First-principles data

formula & symmetry & case & theory & remark & result & lab value \\
\hline
1T-HfS2 & P-3m1 & -0.5% biaxial strain in the (0001) plane & PBE+D3(BJ) & - & calculated band gap 0.83 eV & unstrained HfS2 (1T, CdI2-type, P-3m1): band gap 1.99 eV (300 K, optical absorption) \\
MnPtPd2Co4 & Pmmm & - & MACE-MPA-0 (machine-learned potential) & - & Hill shear modulus 85.79 GPa; Young's modulus (Voigt–Reuss–Hill average) 220.9 GPa & - \\
WGe2 & I4/mmm & ε_biax = +0.5% in the (100) plane & PBE & without LO-TO splitting & highest optical phonon frequency at Γ 256 cm-1 & - \\
Mg3Sn2O5 & I4/mmm & - & SevenNet-l3i5 (machine-learned potential) & doubtful: it relaxed to a cell whose proportions differ from the given one's by over 8% & Hill shear modulus 16.09 GPa; Young's modulus (Voigt–Reuss–Hill average) 41.48 GPa; C11 171.0 GPa; C12 4.32 GPa; C13 8.93 GPa; C33 22.17 GPa & - \\